DFT results

Crystal  Symmetry  Functional  Result  experiment
I6 In1 O18 Rb3  P-1  DFT-r2SCAN  ∂E$_g$/∂p -31.4 meV/GPa; computed V(dE_g/dV) 0.90 eV; computed V(∂E$_g$^dir/∂V) -0.67 eV; hydrostatic bulk modulus 28.5 GPa  -
C$_{34}$H$_{30}$N$_2$NiO$_{12}$  P-1  r²SCAN+rVV10  ∂E$_g$/∂p -92.9 meV/GPa; computed V(dE_g/dV) 1.77 eV; computed V(∂E$_g$^dir/∂V) 1.86 eV; hydrostatic bulk modulus 19.1 GPa  -
F6 Fe1 Na1 Ni1  P-31c  r²SCAN+U  ∂E$_g$/∂p -8.2 meV/GPa; computed V(dE_g/dV) 0.34 eV; computed V(∂E$_g$^dir/∂V) 0.29 eV; d ln μ/d ln V of the magnetic moment μ 0.00; hydrostatic bulk modulus 41.5 GPa  -
Al4SnS7  Pc  DFT-r2SCAN  ∂E$_g$/∂p -9.3 meV/GPa; computed V(dE_g/dV) 0.32 eV; hydrostatic bulk modulus 34.3 GPa  -
La2MgPtO6  R-3  DFT-r2SCAN  ∂E$_g$/∂p 22.3 meV/GPa; computed V(dE_g/dV) -3.67 eV; computed V(∂E$_g$^dir/∂V) -3.67 eV; hydrostatic bulk modulus 164 GPa  -
Cl7 Mg2 Rb3  I4/mmm  r²SCAN+rVV10  ∂E$_g$/∂p 162 meV/GPa; computed V(dE_g/dV) -4.85 eV; computed V(∂E$_g$^dir/∂V) -4.96 eV; hydrostatic bulk modulus 30.0 GPa  -
Ag1 Bi1 La2 S5  Pnma  DFT-r2SCAN  ∂E$_g$/∂p -17.7 meV/GPa; computed V(dE_g/dV) 1.16 eV; computed V(∂E$_g$^dir/∂V) 1.32 eV; hydrostatic bulk modulus 65.5 GPa  -
HfCl4  P2/c  r²SCAN+rVV10  ∂E$_g$/∂p -177 meV/GPa; computed V(dE_g/dV) 2.35 eV; computed V(∂E$_g$^dir/∂V) 2.19 eV; hydrostatic bulk modulus 13.3 GPa  -
Li1 O5 P1 V1  P-1  r²SCAN+U  ∂E$_g$/∂p -17.6 meV/GPa; computed V(dE_g/dV) 1.54 eV; computed V(∂E$_g$^dir/∂V) 1.53 eV; d ln μ/d ln V of the magnetic moment μ 0.28; hydrostatic bulk modulus 87.2 GPa  -
rhombohedral BiFeO$_3$  -  r²SCAN+U  ∂E$_g$/∂p -10.7 meV/GPa; computed V(dE_g/dV) 1.15 eV; computed V(∂E$_g$^dir/∂V) 1.55 eV; d ln μ/d ln V of the magnetic moment μ 0.16; hydrostatic bulk modulus 107 GPa  pressure slope of the gap -58 meV/GPa (rhombohedral, single crystal, below 3.4 GPa, optical absorption under pressure), bulk modulus 100 GPa (powder, synchrotron XRD in a diamond anvil cell at room temperature)
Ba3(BO3)2  Pnnm  DFT-r2SCAN  ∂E$_g$/∂p 46.3 meV/GPa; computed V(dE_g/dV) -3.22 eV; computed V(∂E$_g$^dir/∂V) -3.22 eV; hydrostatic bulk modulus 69.6 GPa  -
As1 Ru1 Sb1  Pmn2$_1$  DFT-r2SCAN  ∂E$_g$/∂p 0.6 meV/GPa; computed V(dE_g/dV) -0.09 eV; computed V(∂E$_g$^dir/∂V) -0.80 eV; hydrostatic bulk modulus 140 GPa  -